When Al4 As3 Sb1 (Pmm2, orthorhombic) (-1.6% biaxial strain in the (100) plane) is calculated with GGA-PBE (remark: doubtful), the average high-frequency dielectric constant is 10.32.

We ran r2SCAN meta-GGA on 2H-SiC and found that its average high-frequency dielectric constant is 6.587, its static refractive index n(0) averaged over directions is 2.567 and its double refraction (n<sub>e</sub> − n<sub>o</sub>) is 0.066. Measurements on SiC (P63mc) find an electronic permittivity of 6.51 (2H, in the basal plane) and a refractive index of 2.6686 (2H, at 500 nm). Measurements on SiC (phase not stated) find a size of the birefringence of 0.043 (single crystal, at 589 nm).

When Ga1 N1 is calculated with PBE+D3(BJ), the average high-frequency dielectric constant is 5.973. When Ga1 N1 (P63mc) is measured, the electronic permittivity is 5.5.

When Cd1 In4 O8 Zn1 (F-43m, cubic) is calculated with GGA-PBE (remark: doubtful), the average high-frequency dielectric constant is 5.000 and the static refractive index n(0) averaged over directions is 2.236.

When Cl2 Li1 Na1 (P4/mmm, tetragonal) (-1.5% biaxial strain in the (001) plane) is calculated with GGA-PBE, the average high-frequency dielectric constant is 2.687, the static refractive index n(0) averaged over directions is 1.639 and the double refraction (n<sub>e</sub> − n<sub>o</sub>) is 0.003.

When Br1 Cl1 H2 Sr2 (P4mm, tetragonal) (at 8 GPa) is calculated with PBE+D2, the average high-frequency dielectric constant is 4.104, the static refractive index n(0) averaged over directions is 2.026 and the double refraction (n<sub>e</sub> − n<sub>o</sub>) is 0.010.

We ran GGA-PBE on KNbO3 (Amm2) (+3% shear strain between [001] and [010]) and found that its average high-frequency dielectric constant is 5.160 and its softest optical mode frequency at q = 0 (negative if unstable) is 27.54 cm-1. In the lab, unstrained KNbO3 (Amm2) shows an electronic permittivity of 4.69.

When beta-Si<sub>3</sub>N<sub>4</sub> (started as P63) is calculated with PBE+D3(BJ), the average high-frequency dielectric constant is 4.251. In experiments on it, the electronic permittivity is 4.

When proustite Ag<sub>3</sub>AsS<sub>3</sub> is calculated with GGA-PBEsol, the average high-frequency dielectric constant is 9.714 and the static refractive index n(0) averaged over directions is 3.117. Experiment gives Ag3AsS3 (R3c) an electronic permittivity of 7.45 (proustite, in the basal plane, 295 K) and a refractive index of 2.98 (single crystal, at 633 nm, light polarisation listed as parallel, [001] acoustic wave).

When HgTe (P3221) is calculated with GGA-PBEsol (remark: doubtful), the average high-frequency dielectric constant is 14.71 and the static refractive index n(0) averaged over directions is 3.835. In the lab, HgTe (F-43m) shows an electronic permittivity of 14.1 (1.4e+18 carriers per cm³, 296 K, n-type, background value at plasma edge, zero field, infrared plasma reflection) and a refractive index of 3.7.

When Ba1 O3 Ti1 (Amm2, orthorhombic) is calculated with GGA-PBEsol, the average high-frequency dielectric constant is 6.133 and the static refractive index n(0) averaged over directions is 2.477. Experiment gives Ba1 O3 Ti1 (Amm2) a refractive index of 2.395 (orthorhombic, at 589 nm, least principal value). Experiment gives Ba1 O3 Ti1 (P4mm) an electronic permittivity of 5.4.

When Al1 B1 N2 (P-6m2, hexagonal) (at 2 GPa) is calculated with PBE+D3(BJ), the average high-frequency dielectric constant is 4.865.

We ran AM05 on Ba1 Pb2 S3 (P-3m1, trigonal) (remark: doubtful) and found that its average high-frequency dielectric constant is 9.458.

We ran PBE+D3(BJ) on Mg1 O6 Sn5 (Cm, monoclinic) (remark: doubtful) and found that its average high-frequency dielectric constant is 7.461 and its static refractive index n(0) averaged over directions is 2.732.

When wurtzite AlAs (P63mc) (+3.6% biaxial strain in the (10-10) plane, other dimensions held) is calculated with GGA-PBEsol (remark: doubtful), the average high-frequency dielectric constant is 10.12. In the lab, unstrained AlAs (F-43m) shows an electronic permittivity of 8.16.

We ran DFT-LDA on Al1 N2 Sc1 (P4/mmm, tetragonal) (+2% biaxial strain in the (110) plane) (remark: doubtful) and found that its average high-frequency dielectric constant is 9.884.